Relaxed structures from a DFT study of interstitial Cl in Ga2O3 (C2/m)

They can include metastable forms and reference structures, such as a clean host or a free molecule. Learned potentials proposed many of the starting structures, and made any amorphous part.

A periodic cell (ClGa32O48, charge +2, atomic moments summing to 0.9 μB), relaxed in r2SCAN with forces of up to 0.15 eV/Å left:
81
Lattice="7.5168 1.5199 -5.6385 -6.1282 7.5993 -0.0024 4.7396 7.5993 5.6432" pbc="T T T"
O 3.441 6.093 -5.305
Ga 5.259 3.014 -4.621
Ga 5.301 6.034 -4.627
O 7.166 3.03 -4.336
O 1.028 7.489 -4.333
Ga 1.916 9.046 -4.189
Ga 8.173 4.532 -4.008
Ga 2.096 6.016 -4.017
O 4.929 1.484 -3.471
O 4.902 4.542 -3.471
O 5.008 7.612 -3.493
Cl 3.924 10.018 -2.864
O 2.289 9.088 -2.291
O 2.62 3.01 -2.156
O 2.544 6.07 -2.234
O 8.71 7.563 -2.216
O 2.465 12.095 -2.201
Ga 5.378 4.567 -1.712
Ga -0.666 6.024 -1.729
Ga 5.426 7.596 -1.686
Ga -0.751 9.078 -1.705
O 0.315 4.513 -1.389
O 6.407 6.064 -1.405
O 0.256 7.57 -1.381
O 6.472 9.075 -1.357
O 0.186 10.624 -1.392
O 6.486 12.268 -1.309
Ga 5.686 10.679 -1.159
Ga 2.198 4.553 -1.058
Ga 8.376 9.089 -1.068
Ga 2.187 1.484 -1.039
Ga 8.312 6.075 -1.038
Ga 2.156 7.549 -1.039
Ga 2.022 10.66 -0.929
O 4.074 4.588 -0.376
O -2.017 6.001 -0.438
O 4.056 7.642 -0.415
O 10.219 9.101 -0.376
O 4.058 13.626 -0.38
O -2.036 9.065 -0.305
O 4.072 10.654 -0.269
O 2.025 6.063 0.331
O -4.105 7.533 0.298
O 8.149 7.573 0.334
O 1.997 9.124 0.316
O 8.124 10.621 0.34
O 1.994 12.161 0.345
O 2.062 2.976 0.399
Ga -2.077 7.44 0.804
Ga 3.911 6.103 1.025
Ga -2.154 10.726 0.954
Ga 3.872 15.15 1.016
Ga 3.892 9.129 1.064
Ga 3.894 12.132 1.072
O -0.308 4.544 1.35
O 5.808 6.108 1.348
O -0.277 10.662 1.324
O -0.274 7.579 1.358
O 5.819 9.135 1.358
O 5.829 12.095 1.372
Ga 6.82 7.617 1.649
Ga 0.716 6.047 1.66
Ga 0.678 9.128 1.666
Ga 6.867 10.611 1.733
Ga 0.673 12.194 1.663
O 3.557 4.566 2.179
O 3.51 7.606 2.167
O 3.495 10.622 2.229
O 3.527 13.642 2.178
O -2.174 9.311 2.377
O 1.146 9.116 3.429
O 1.191 12.168 3.41
O 1.198 15.199 3.412
Ga 4.015 7.6 3.93
Ga 4.036 10.609 3.974
Ga -2.133 12.183 3.957
O 5.039 9.097 4.238
O -1.114 13.689 4.22
Ga 0.788 13.663 4.537
Ga 0.871 10.661 4.572
O 2.701 10.618 5.276

A periodic cell (ClGa32O48, charge +3), relaxed in HSE06 with forces of up to 0.15 eV/Å left:
81
Lattice="7.5168 1.5199 -5.6385 -6.1282 7.5993 -0.0024 4.7396 7.5993 5.6432" pbc="T T T"
O 3.424 6.129 -5.3
Ga 1.516 9.134 -5.262
Ga 5.326 6.042 -4.601
Ga 5.225 3.073 -4.495
O 7.124 3.026 -4.281
O 1.069 7.673 -4.239
Ga 2.107 6.169 -3.981
Ga 8.194 4.494 -3.936
O 5.056 7.595 -3.493
O 4.913 1.519 -3.387
O 4.899 4.593 -3.399
Cl 3.257 9.627 -3.251
O 4.741 10.266 -3.159
O 2.547 3 -2.167
O 2.512 6.106 -2.188
O 8.783 7.625 -2.162
O 2.514 12.143 -2.14
O 2.653 9.304 -1.895
Ga 5.452 4.599 -1.673
Ga -0.585 6.037 -1.658
Ga 5.453 7.584 -1.695
Ga -0.658 9.112 -1.654
Ga 5.397 13.686 -1.633
O 6.425 12.166 -1.394
O 0.314 4.48 -1.332
O 6.451 6.096 -1.347
O 0.338 7.605 -1.337
O 6.447 9.094 -1.337
Ga 5.515 10.63 -1.331
O 0.253 10.661 -1.322
Ga 2.269 1.458 -1.122
Ga 2.191 4.539 -1.074
Ga 8.369 6.11 -1.024
Ga 8.334 9.117 -0.984
Ga 2.182 7.49 -0.89
Ga 2.072 10.813 -0.79
O 4.087 4.569 -0.391
O -1.977 6.037 -0.422
O 4.085 7.612 -0.413
O -1.978 9.063 -0.257
O 10.324 9.109 -0.307
O 4.086 13.65 -0.314
O 4.075 10.697 -0.231
O -4.12 7.585 0.125
O 2.077 2.936 0.429
O 2.033 6.002 0.373
O 8.189 7.619 0.361
O 2.004 9.157 0.387
O 8.146 10.623 0.39
O 2 12.211 0.481
Ga -1.979 7.434 0.863
Ga -2.182 10.738 0.916
Ga 3.935 6.055 0.991
Ga 3.917 9.166 1.037
Ga 3.884 15.168 1.14
Ga 3.955 12.17 1.155
O -0.271 4.521 1.414
O 5.792 6.095 1.386
O -0.213 7.568 1.435
O 5.814 9.137 1.387
O -0.358 10.58 1.442
O 5.877 12.201 1.405
Ga 6.81 7.61 1.608
Ga 0.743 6.012 1.727
Ga 0.731 9.11 1.739
Ga 6.811 10.658 1.708
Ga 0.599 12.152 1.702
O 3.438 7.596 2.03
O 3.61 4.545 2.207
O 3.598 10.618 2.28
O 3.601 13.668 2.262
O 1.221 15.179 3.34
O 1.106 12.141 3.441
O 1.214 9.102 3.501
Ga 3.795 7.565 3.738
Ga 4.028 10.573 4.053
O 4.947 8.955 4.333
O -1.196 13.775 4.307
Ga 0.865 13.673 4.498
Ga 0.824 10.652 4.633
O 2.677 10.649 5.322

A periodic cell (ClGa32O48, charge +2, net moment 1 μB), relaxed in HSE06 with forces of up to 0.18 eV/Å left:
81
Lattice="7.5168 1.5199 -5.6385 -6.1282 7.5993 -0.0024 4.7396 7.5993 5.6432" pbc="T T T"
O 3.433 6.111 -5.232
Ga 1.578 9.096 -5.14
Ga 5.351 6.034 -4.597
Ga 5.259 3.059 -4.504
O 1.02 7.581 -4.268
O 7.169 2.996 -4.243
Ga 8.244 4.459 -3.955
Ga 2.078 6.106 -3.935
O 4.936 1.496 -3.415
O 4.93 4.577 -3.386
O 5.155 7.607 -3.421
Cl 3.35 8.619 -2.954
O 2.529 2.988 -2.203
O 2.568 12.111 -2.177
O 2.452 6.038 -2.131
O 8.75 7.595 -2.142
O 2.134 9.143 -2.128
Ga -0.629 9.088 -1.686
Ga 5.472 10.639 -1.666
Ga 5.434 4.552 -1.633
Ga -0.687 5.983 -1.641
Ga 5.541 7.567 -1.578
Ga 5.455 13.675 -1.599
O 0.273 4.456 -1.332
O 6.475 6.038 -1.318
O 0.247 7.521 -1.307
O 6.456 9.119 -1.326
O 0.283 10.638 -1.332
O 6.447 12.153 -1.329
Ga 2.295 1.477 -1.09
Ga 2.178 4.465 -1.023
Ga 8.392 6.056 -1.033
Ga 8.343 9.11 -0.981
Ga 2.147 10.732 -0.901
Ga 2.063 7.412 -0.806
O 4.071 7.559 -0.417
O -1.974 9.085 -0.375
O 4.085 10.58 -0.399
O 4.095 4.521 -0.337
O -2 6.06 -0.315
O 10.331 9.096 -0.318
O 4.098 13.625 -0.322
O -4.094 7.581 0.233
O 2.064 2.958 0.375
O 2.032 5.95 0.426
O 8.185 7.591 0.376
O 2.034 9.081 0.353
O 8.175 10.609 0.395
O 2.063 12.149 0.425
Ga 3.961 5.991 1.022
Ga -1.994 7.628 0.954
Ga 3.955 9.104 0.967
Ga -2.153 10.625 1.065
Ga 3.96 12.123 1.097
Ga 3.868 15.128 1.127
O -0.267 4.483 1.436
O 5.842 6.065 1.403
O -0.164 7.56 1.407
O 5.83 9.086 1.39
O -0.233 10.614 1.399
O 5.852 12.156 1.397
Ga 0.717 5.991 1.75
Ga 6.838 7.582 1.662
Ga 0.762 9.109 1.733
Ga 6.804 10.62 1.667
Ga 0.702 12.15 1.707
O 3.5 7.558 2.052
O -2.397 9.096 2.172
O 3.618 10.564 2.216
O 3.642 4.537 2.255
O 3.557 13.611 2.252
O 1.221 15.16 3.405
O 1.238 9.093 3.499
O 1.157 12.144 3.477
Ga 3.863 7.554 3.769
Ga 4.031 10.537 4.012
O 4.978 8.952 4.358
O -1.143 13.763 4.354
Ga 0.823 10.629 4.644
Ga 0.88 13.66 4.577
O 2.693 10.626 5.318

A periodic cell (ClGa32O48, charge +3), relaxed in DD-RSH-CAM with forces of up to 0.32 eV/Å left:
81
Lattice="7.5168 1.5199 -5.6385 -6.1282 7.5993 -0.0024 4.7396 7.5993 5.6432" pbc="T T T"
O 3.431 6.127 -5.287
Ga 1.521 9.135 -5.269
Ga 5.334 6.038 -4.607
Ga 5.234 3.072 -4.504
O 7.127 3.031 -4.311
O 1.069 7.663 -4.274
Ga 2.099 6.166 -3.983
Ga 8.192 4.489 -3.935
O 5.094 7.59 -3.499
O 4.951 1.519 -3.39
O 4.944 4.588 -3.404
Cl 3.248 9.611 -3.229
O 4.715 10.231 -3.131
O 2.509 2.998 -2.158
O 2.475 6.105 -2.185
O 8.739 7.625 -2.163
O 2.479 12.14 -2.134
O 2.65 9.311 -1.882
Ga 5.462 4.596 -1.671
Ga -0.583 6.042 -1.66
Ga 5.46 7.584 -1.695
Ga -0.65 9.112 -1.65
Ga 5.403 13.686 -1.633
O 6.413 12.161 -1.379
O 0.308 4.487 -1.324
O 6.446 6.096 -1.344
O 0.337 7.606 -1.33
O 6.44 9.095 -1.326
Ga 5.51 10.626 -1.317
O 0.252 10.66 -1.308
Ga 2.266 1.455 -1.113
Ga 2.182 4.542 -1.068
Ga 8.362 6.111 -1.022
Ga 8.327 9.117 -0.98
Ga 2.18 7.486 -0.881
Ga 2.073 10.813 -0.779
O 4.082 4.575 -0.403
O -1.981 6.044 -0.433
O 4.079 7.61 -0.426
O -1.982 9.062 -0.259
O 10.322 9.11 -0.319
O 4.077 13.646 -0.33
O 4.071 10.695 -0.225
O -4.122 7.585 0.121
O 2.088 2.94 0.443
O 2.041 6.01 0.383
O 8.196 7.62 0.367
O 2.011 9.157 0.402
O 8.155 10.621 0.4
O 2.005 12.202 0.49
Ga -1.979 7.427 0.854
Ga -2.174 10.756 0.898
Ga 3.943 6.059 0.985
Ga 3.923 9.168 1.037
Ga 3.89 15.17 1.129
Ga 3.963 12.171 1.151
O -0.261 4.517 1.403
O 5.801 6.095 1.368
O -0.215 7.571 1.423
O 5.822 9.138 1.376
O -0.357 10.585 1.436
O 5.883 12.195 1.4
Ga 6.809 7.61 1.605
Ga 0.733 6.015 1.721
Ga 0.72 9.112 1.735
Ga 6.811 10.654 1.71
Ga 0.597 12.156 1.702
O 3.482 7.597 2.03
O 3.645 4.552 2.201
O 3.634 10.621 2.281
O 3.64 13.672 2.254
O 1.189 15.18 3.341
O 1.062 12.148 3.448
O 1.171 9.105 3.503
Ga 3.809 7.569 3.739
Ga 4.035 10.578 4.057
O 4.941 8.955 4.341
O -1.204 13.779 4.312
Ga 0.86 13.677 4.507
Ga 0.817 10.655 4.638
O 2.669 10.655 5.309

A periodic cell (ClGa32O48, charge +2, net moment 1 μB), relaxed in DD-RSH-CAM:
81
Lattice="7.5168 1.5199 -5.6385 -6.1282 7.5993 -0.0024 4.7396 7.5993 5.6432" pbc="T T T"
O 3.439 6.108 -5.219
Ga 1.584 9.095 -5.15
Ga 5.352 6.038 -4.6
Ga 5.266 3.058 -4.511
O 7.175 2.998 -4.271
O 1.029 7.579 -4.291
Ga 8.233 4.461 -3.953
Ga 2.075 6.106 -3.931
O 4.978 1.496 -3.418
O 4.974 4.573 -3.39
O 5.16 7.609 -3.427
Cl 3.334 8.638 -2.939
O 2.49 2.981 -2.195
O 2.523 12.112 -2.168
O 2.419 6.035 -2.122
O 8.707 7.594 -2.139
O 2.151 9.153 -2.109
Ga -0.63 9.086 -1.678
Ga 5.477 10.636 -1.663
Ga 5.443 4.548 -1.63
Ga -0.674 5.99 -1.635
Ga 5.534 7.565 -1.59
Ga 5.459 13.674 -1.595
O 0.268 4.457 -1.321
O 6.465 6.04 -1.316
O 0.257 7.528 -1.305
O 6.446 9.113 -1.325
O 0.285 10.632 -1.327
O 6.439 12.151 -1.319
Ga 2.291 1.468 -1.086
Ga 2.173 4.46 -1.016
Ga 8.382 6.06 -1.028
Ga 8.334 9.11 -0.979
Ga 2.14 10.748 -0.873
Ga 2.065 7.394 -0.783
O 4.065 7.557 -0.425
O -1.981 9.076 -0.38
O 4.076 10.579 -0.406
O 4.092 4.517 -0.345
O -2.002 6.064 -0.328
O 10.325 9.095 -0.333
O 4.089 13.623 -0.334
O -4.098 7.582 0.215
O 2.07 2.961 0.389
O 2.039 5.948 0.444
O 8.197 7.593 0.384
O 2.04 9.077 0.363
O 8.182 10.605 0.406
O 2.068 12.15 0.445
Ga 3.971 5.988 1.017
Ga -1.996 7.621 0.954
Ga 3.96 9.103 0.964
Ga -2.15 10.622 1.064
Ga 3.969 12.129 1.099
Ga 3.877 15.129 1.123
O -0.265 4.484 1.427
O 5.851 6.064 1.385
O -0.162 7.557 1.393
O 5.839 9.087 1.37
O -0.228 10.615 1.388
O 5.86 12.155 1.393
Ga 0.707 5.991 1.75
Ga 6.835 7.582 1.653
Ga 0.748 9.107 1.728
Ga 6.803 10.618 1.669
Ga 0.694 12.151 1.712
O 3.542 7.556 2.049
O -2.364 9.095 2.171
O 3.653 10.566 2.213
O 3.68 4.537 2.252
O 3.602 13.615 2.253
O 1.187 15.16 3.396
O 1.19 9.095 3.499
O 1.115 12.148 3.485
Ga 3.876 7.556 3.769
Ga 4.034 10.542 4.015
O 4.969 8.955 4.356
O -1.15 13.764 4.354
Ga 0.816 10.63 4.649
Ga 0.879 13.667 4.581
O 2.683 10.629 5.306

A periodic cell (ClGa32O48, charge +2, atomic moments summing to 0.9 μB), relaxed in r2SCAN with forces of up to 0.14 eV/Å left:
81
Lattice="7.5168 1.5199 -5.6385 -6.1282 7.5993 -0.0024 4.7396 7.5993 5.6432" pbc="T T T"
O 3.439 6.162 -5.279
Ga 1.592 9.142 -5.131
Ga 5.351 6.099 -4.602
Ga 5.245 3.112 -4.515
O 7.14 3.053 -4.254
O 1.045 7.646 -4.226
Ga 2.119 6.165 -3.956
Ga 8.225 4.511 -3.941
O 5.105 7.633 -3.484
O 4.908 1.551 -3.413
O 4.897 4.634 -3.408
Cl 3.352 9.608 -2.942
O 2.573 3.049 -2.192
O 2.552 6.097 -2.173
O 8.774 7.65 -2.157
O 2.083 9.084 -2.129
O 2.502 12.175 -2.14
Ga 5.404 4.641 -1.655
Ga -0.654 6.052 -1.66
Ga 5.455 7.643 -1.685
Ga -0.649 9.143 -1.679
Ga 5.521 10.714 -1.574
O 0.312 4.521 -1.361
O 6.433 6.132 -1.331
O 0.277 7.593 -1.317
O 6.447 9.157 -1.33
O 0.225 10.717 -1.307
O 6.463 12.246 -1.326
Ga 2.289 1.532 -1.088
Ga 2.198 4.543 -1.032
Ga 8.348 6.137 -1.019
Ga 8.336 9.154 -0.993
Ga 2.146 7.507 -0.914
Ga 2.054 10.81 -0.828
O -1.984 6.099 -0.37
O 4.068 7.669 -0.429
O 4.069 10.685 -0.374
O 4.084 4.58 -0.333
O -1.979 9.121 -0.339
O 10.323 9.148 -0.311
O 4.091 13.695 -0.311
O -4.075 7.618 0.223
O 2.064 2.994 0.393
O 2.043 6.04 0.38
O 8.176 7.647 0.365
O 2.029 9.19 0.351
O 8.164 10.662 0.377
O 2.028 12.248 0.442
Ga -2.001 7.583 0.943
Ga 3.936 6.065 1.016
Ga 3.947 9.178 0.966
Ga -2.163 10.683 1.037
Ga 3.959 12.197 1.092
Ga 3.871 15.192 1.13
O -0.255 4.538 1.401
O 5.807 6.132 1.411
O -0.167 7.607 1.402
O 5.821 9.167 1.398
O -0.267 10.662 1.421
O 5.858 12.222 1.402
Ga 6.818 7.65 1.646
Ga 0.74 6.044 1.723
Ga 0.755 9.158 1.726
Ga 6.824 10.689 1.683
Ga 0.667 12.214 1.713
O 3.477 7.634 2.041
O 3.604 4.589 2.25
O -2.358 9.128 2.213
O 3.593 10.64 2.215
O 3.544 13.678 2.243
O 1.227 15.222 3.392
O 1.248 9.141 3.493
O 1.179 12.192 3.458
Ga 3.847 7.631 3.769
Ga 4.042 10.61 4
Ga -2.086 12.231 4.034
O 4.994 9.018 4.349
O -1.142 13.837 4.364
Ga 0.844 10.686 4.633
Ga 0.894 13.706 4.555
O 2.706 10.68 5.31
